Computed values

Crystal & Space group & Case & Functional & Remark & E$_{vac}$ − E$_{CBM}$ [eV] & expt. \\
\hline
AgCuS & Cmcm & (100) surface, 3.9 Å film & DFT (PBE) & - & 2.9 & - \\
(100)-oriented α-cristobalite silica surface & - & 10.1-Å-thick slab & HSE06@PBE & - & 4.2 & SiO2 (amorphous): electron affinity = 0.9 eV (298 K) \\
Sn2SbBr & P-6m2 & (11-20) surface, 4.3 Å film & DFT (PBEsol) & - & 4.2 & - \\
(001)-oriented rock-salt scandium nitride surface & Fm$\bar{3}$m, no. 225 & 6.7-Å-thick slab & DFT (r2SCAN) & - & 3.1 & - \\
MgZnO2 & C2/m & (010) surface, 6.0 Å film & HSEsol & - & 3.2 & - \\
(110)-oriented niobium nitride surface & I4$_1$md, no. 109 & 6.2-Å-thick slab & DFT (PBE) & - & 2.8 & - \\
(100)-oriented titanium dioxide-II surface & - & 6.9-Å-thick slab & HSE03 & - & 5.0 & TiO2 (phase not stated): electron affinity = 4.2 eV (approximate, solar cell photoanode) \\
(11$\bar{2}$0)-oriented PbSiGe$_2$ surface & R3m, no. 160 & 4.2-Å-thick slab & DFT (PBE) & - & 4.3 & - \\
TiCdCl$_6$ & C2, no. 5 & ultrathin sheet, thickness of 2 layers & DFT (LDA) & - & 6.1 & - \\
bismuth telluride & R$\bar{3}$m, no. 166 & ultrathin sheet, thickness of 3 layers & PBE+D3(BJ) & - & 4.4 & Bi2Te3 (R-3m): electron affinity = 5.2 eV \\
(100)-oriented tetragonal hafnium oxide surface & - & 19.7-Å-thick slab & vdW-DF-cx & - & 1.9 & HfO2 (phase not stated): electron affinity = 2.7 eV \\
(110)-oriented zinc-blende cadmium telluride surface & F$\bar{4}$3m, no. 216 & 11.4-Å-thick slab & DFT (LDA) & - & 4.1 & CdTe (zinc blende, F-43m): electron affinity = 4.3 eV \\
2H ε-gallium selenide & - & ultrathin sheet, thickness of 2 layers & DFT (LDA) & - & 4.1 & GaSe (phase not stated): electron affinity = 3.35 eV \\
antimony trisulfide & C2/m, no. 12 & ultrathin sheet, thickness of 2 layers & RPBE+D3(BJ) & - & 4.7 & - \\
(110)-oriented zinc-blende aluminum phosphide surface & - & 11.7-Å-thick slab & DFT (PBE) & - & 4.4 & - \\
(11$\bar{2}$0)-oriented ordered CdS$_{0.5}$Se$_{0.5}$ surface & R3m, no. 160 & 8.4-Å-thick slab & HSE06@PBE & - & 4.0 & - \\
InTe & R3m & sheet, 1 layer & HSE06@PBE & - & 3.6 & - \\
(11$\bar{2}$0)-oriented CuPt-ordered Ga$_{0.5}$Al$_{0.5}$As surface & - & 4.0-Å-thick slab & DFT (PBEsol) & - & 3.8 & - \\
(010)-oriented M'-yttrium tantalate surface & P2/c, no. 13 & 10.8-Å-thick slab & HSE06@PBE & - & 2.8 & - \\
ZrSSe & P3m1, no. 156 & ultrathin sheet, 1L & HSE06@PBE & - & 4.7 & - \\
InSbSe$_3$ & - & ultrathin sheet & DFT (PBE) & doubtful & 5.1 & - \\
(100)-oriented scandium oxide surface & C2/m, no. 12 & 11.3-Å-thick slab & DFT (PBEsol) & - & 2.8 & - \\
(11$\bar{2}$0)-oriented TlBaSiH surface & P3m1, no. 156 & 9.0-Å-thick slab & DFT (PBEsol) & - & 3.3 & - \\
(110)-oriented zincblende magnesium selenide surface & - & 10.5-Å-thick slab & HSE06@PBE & - & 3.1 & - \\
(10$\bar{1}$0)-oriented wurtzite zinc sulfide surface & - & 13.3-Å-thick slab & HSE06@PBE & - & 3.5 & ZnS (zincblende, F-43m): electron affinity = 3.9 eV \\
CoAlO3 & R-3 & (11-20) surface, 7.2 Å film & DFT (PBEsol) & - & 5.8 & - \\
(11$\bar{2}$0)-oriented ordered In$_{0.75}$Ga$_{0.25}$N surface & R3m, no. 160 & 5.2-Å-thick slab & DFT (PBEsol) & - & 4.6 & - \\
(110)-oriented rock-salt strontium selenide surface & - & 13.2-Å-thick slab & DFT (PBEsol) & - & 2.3 & SrSe (Fm-3m): electron affinity = 1.77 eV (temperature dependence of conductivity and thermionic emission) \\
(110)-oriented cubic sodium sulfide surface & - & 9.3-Å-thick slab & HSE06@PBE & - & 2.1 & - \\
(100)-oriented silver indium selenide surface & P4/nmm, no. 129 & 3.9-Å-thick slab & DFT (r2SCAN) & - & 4.4 & - \\
(11$\bar{2}$0)-oriented zinc silicon phosphide surface & R3m, no. 160 & 7.5-Å-thick slab & DFT (PBEsol) & - & 4.8 & - \\
2H-tin disulfide & - & ultrathin sheet, thickness of 4 layers & PBE+D3(BJ) & - & 5.2 & SnS2 (P-3m1): electron affinity = 4.16 eV (single crystal, 300 K, slight surface contamination, possible band bending, XPS and IPES) \\